{"formula": "Zn3S2Se", "sg": "R3m", "xc": "DFT-HSE06", "calculated band gap [eV]": 2.76}
{"formula": "ZrSn2S3Se3", "sg": "#146", "xc": "RPA@r2SCAN", "energy of formation [eV per atom]": -0.83}
{"formula": "InSbTe2", "sg": "Imma", "xc": "DFT-HSE06", "calculated band gap [eV]": 0.00}
{"formula": "Mo3Pt12Al", "sg": "P4/mmm", "xc": "DFT-PBEsol", "net moment [μB per atom]": 0.27}
{"formula": "Ni5SnP", "sg": "P4/mmm", "xc": "HSE12s+SOC", "volume [Å³ per atom]": 11.9}
{"formula": "SnReTe4", "sg": "C2/m", "xc": "DFT-HSE06", "remark": "doubtful: it includes the strain energy of another functional's geometry", "energy of formation [eV per atom]": 0.00}
{"formula": "TiCo2NiSi5", "sg": "#156", "xc": "SCAN", "volume [Å³ per atom]": 13.1}
{"formula": "Cu10AlPt", "sg": "#189", "xc": "vdW-DF-cx", "calculated band gap [eV]": 0.00}
{"formula": "Sc2Zn2O5", "sg": "#164", "xc": "TASK", "remark": "doubtful", "hole mass (harmonic mean over directions) [m_e]": 1.388}
{"formula": "LaCo2", "sg": "#227", "case": "ferromagnetic configuration", "xc": "DFT-PBEsol", "remark": "doubtful", "net moment [μB per atom]": 0.04}
{"formula": "CoRu3Ni3", "sg": "Imm2", "xc": "DFT-r2SCAN", "remark": "doubtful: it includes the strain energy of another functional's geometry", "energy of formation [eV per atom]": 0.15}
{"formula": "C2H2N2S2", "sg": "#61", "case": "at p = 3 GPa", "experiment": "C2H2N2S2 (Pbca) at ambient pressure: volume = 14.53 Å³/atom (296 K, diffraction)", "xc": "rVV10", "volume [Å³ per atom]": 12.2}
{"formula": "Ba2CdO3", "sg": "#139", "xc": "DFT-r2SCAN", "volume [Å³ per atom]": 18.9}
{"formula": "C16H6F4N2O2", "sg": "#14", "xc": "HSE06+D3(BJ)", "calculated smallest direct gap [eV]": 1.692, "hole mass (harmonic mean over directions) [m_e]": 7.013}
{"formula": "Ta2MoMn", "sg": "#225", "xc": "MACE-MPA-0 (machine-learned potential)", "volume [Å³ per atom]": 15.7}
{"formula": "HgAl2O4", "sg": "P-42m", "xc": "GW (G₀W₀@r2SCAN)", "calculated smallest direct gap [eV]": 3.648}